DFT results

GGA-PBE gives orthorhombic Rh4NiGa2Sb [#55] a volume of 15 Å³/atom.
r²SCAN gives tetragonal GeCuPF [#123] (cell parameters taken from SnCuPF) a bulk modulus of 39 GPa.
GW (G0W0@PBE) gives Al4P3Sb [Cm] a calculated smallest direct gap of 1.489 eV.
MACE-MPA-0 (machine-learned potential) predicts that Ge3As5 [R3m] (at 1 GPa) has a volume of 22 Å³/atom.
RPBE gives rhombohedral ordered AlP0.375As0.625 [#160] a volume of 23 Å³/atom.
r²SCAN predicts that orthorhombic ordered Cd0.25Hg0.25Mg0.5Se [#25] has a calculated band gap of 1.4 eV.
GGA-PBEsol gives cubic BaSrZrSnO6 [#216] an energy of formation of -2.9 eV/atom.
GGA-PBEsol gives rhombohedral In7Te10 [#155] (biaxial ε∥ = +2.4%, (11-20) plane) a volume of 37 Å³/atom. Experiment gives unstrained In7Te10 (R32) a volume of 35.52 Å³/atom (diffraction).
GGA-PBE predicts that delta-AuSn [#194] (under +1.5% shear between [0001] and [11-20]) (remark: doubtful: the differences between the cells may be largely numerical noise or rounding; without LO-TO splitting) has a top optical phonon of 151 cm-1.
r²SCAN gives tetragonal Mn2CoFe [#123] (remark: doubtful) a density of 7.866 g/cm³, a mean distance to the nearest neighbour of 2.481 Å, a lattice constant a of 2.872 Å, a lattice constant c of 5.749 Å and a mean distance from the Fe site to its 8 nearest neighbours of 2.502 Å.
r²SCAN+rVV10 predicts that trigonal VWS3Se [#156] has a net moment of 0.2 μB/atom.
GGA-PBE gives cubic Cu2FeH6 [#225] a lowest optical phonon at the zone centre (negative if imaginary) of -580.0 cm⁻¹.
SevenNet-l3i5 (machine-learned potential) predicts that MnCoPd3Cu3 [P-4m2] has a lowest optical phonon at the zone centre (negative if imaginary) of 77.16 cm⁻¹.
GGA-PBEsol gives rhombohedral ordered Ba0.5Ca0.5FBr [#160] (cell parameters taken from BaCaF2I2) a mean distance to the nearest neighbour of 2.712 Å and a mean distance from the Br site to its first shell of neighbours of 3.425 Å.
r²SCAN predicts that a sheet of PdNb2S3Se3 (+4.8% biaxial strain in its plane) has a mean distance to the nearest neighbour of 2.480 Å, a height between the outermost atoms of 3.330 Å, a shortest distance from Se to its first shell of neighbours of 2.498 Å and a longest distance from Se to its first shell of neighbours of 3.509 Å.
vdW-DF-cx gives monoclinic Ta4VCr2N7 [#12] (remark: doubtful: it includes the strain energy of another functional's geometry) an energy of formation of -1.0 eV/atom.